- Au4Cu (I4/mmm): DFT (PBEsol) elastic Debye temperature θ_D 169.2 K
- Ca6Pd5 (C2/m): SOGGA average DOS within approximately ±0.4 eV of the Fermi level 0.391 states/eV per atom
- AlFe3V2 (P4/mmm): DFT (r2SCAN) E_f -0.1 eV per atom
- Cu2S4V (P-42m), two-dimensional crystal, 1 monolayer: MGGAC work function φ 6.4 eV
- ClS5Se6Sn4Zr2 (Cm), dopants far apart: DFT (LDA) computed electronic gap between occupied and empty levels 0.000 eV
- Pd2SnSr5 (Fmmm), neutral native Sn interstitial (Sn_i), 32-atom host supercell: DFT (PBEsol) (remark: doubtful: a label or description may not fit the structure that was computed) average DOS within approximately ±0.4 eV of the Fermi level 0.551 states/eV per atom
- CrNNb (P4/nmm): MACE-MPA-0 (machine-learned potential) volume per atom 11 Å³ per atom; vs observed: volume = 11.36 Å³/atom (diffraction)
- C2WY (Pnma), S replacing C (SC) (next to 2 W), sublattice concentration 1/16: hybrid DFT (HSE06) energy of substitution -1.1 eV
- Al5Ti (C2/m): DFT (PBEsol) average DOS within approximately ±0.4 eV of the Fermi level 0.641 states/eV per atom
- As2MoTa (P-3m1), (10-10) face, 5.7 Å slab: DFT (r2SCAN) nearest-neighbor distance averaged over all atoms 2.581 Å, separation of the film's two opposite outermost atomic planes 4.990 Å, minimum distance between any two atoms 2.544 Å
- B12Tb (Fm-3m): HISS (remark: doubtful: differences from other cells or methods may come from unequal k-meshes, smearings or other settings) DOS spin polarization near E_F -66.57 %
- Au7In6Sn2 (R3), Ga substituting for In (11-fold site), 1 in 12: r2SCAN+SOC average DOS within approximately ±0.4 eV of the Fermi level 0.376 states/eV per atom
- AsBiSr (Cmcm), (001) face, 6.5 Å slab: SG4 (remark: doubtful: it includes the strain energy of another functional's geometry) surface energy 0.6 J m-2
- W2CoRuCu3Ni (C2/m): HSEsol (remark: doubtful) volume per atom 13 Å³ per atom
- Cd2ZnSSe2 (Cmc21), (110) surface, 6.2 Å film: HISS E_vac − E_CBM 3.4 eV
- Co2Rh3Ru3 (R-3m), (11-20) face, 6.6 Å slab: SevenNet-l3i5 (machine-learned potential) surface energy 2.5 J m-2
- Hf4Co7Si6 (Im-3m): hybrid DFT (HSE06) average DOS within approximately ±0.4 eV of the Fermi level 0.411 states/eV per atom
- Pb3Se2SnTe2 (Fmm2): DFT (PBEsol) volume per atom 31 Å³ per atom
- AlB2 (P6/mmm), (11-20) face, 6.0 Å slab: DFT (r2SCAN) work function φ 4.9 eV
- Ga5IrSc3 (P31m), neutral Ga-site vacancy (VGa) (12-fold site), 27-atom supercell, referenced to the pure elements: DFT (PBEsol) defect formation energy 2.6 eV
- AcNaTe2, thin (11-20)-oriented layer, approximately 9 Å thick, {110} in cubic notation: MS0 E_vac − E_CBM 2.6 eV
- φ-AgIn2 (I4/mcm): DFT (LDA) (remark: doubtful) average DOS within approximately ±0.4 eV of the Fermi level 0.363 states/eV per atom
- CMg2Y6 (C2/m), (001) face, 17.1 Å slab: DFT (PBEsol) surface energy 1.0 J m-2
- As3Sc4Se (Pm-3m), Cl replacing Se (ClSe), sublattice concentration 1/4: DFT (r2SCAN) energy of substitution 0.7 eV
- FrK2NbO4 (I-42m), (100) face, 6.5 Å slab: PET-MAD-S 1.6 (machine-learned potential) surface energy 0.3 J m-2
- ordered Ta0.75Nb1.25C (P3m1), W replacing Ta (WTa) (site 1 of 3), sublattice concentration 1/12: r2SCAN+rVV10+SOC (remark: doubtful: it includes the strain energy of another functional's geometry) energy of substitution 1.0 eV
- Ge7Si5 (Pm), neutral Si vacancy (site 4 of 5), 24-atom cell: DFT (PBEsol) computed electronic gap between occupied and empty levels 0.000 eV
- AuInLaZn2 (I-4m2), (100) face, 8.7 Å slab: hybrid DFT (HSE06) (remark: doubtful: it includes the strain energy of another functional's geometry) surface energy 0.9 J m-2
- CuIn3Ir2Mg3 (P-62m), Li replacing Mg (LiMg), sublattice concentration 1/9: DFT (r2SCAN) average DOS within approximately ±0.4 eV of the Fermi level 0.371 states/eV per atom
- AgAu3BaMg6 (Amm2): DFT (r2SCAN) volume per atom 22 Å³ per atom
- SrCoTeO5 (C2/c), (010) surface, 9.4 Å film: DFT (r2SCAN) E_vac − E_CBM 4.2 eV
- ordered Sr0.8Ca0.2Te (I4/mmm): DD-RSH-CAM computed maximum bandgap in the neighbourhood of the Fermi energy 2.836 eV, computed electronic gap between occupied and empty levels 2.836 eV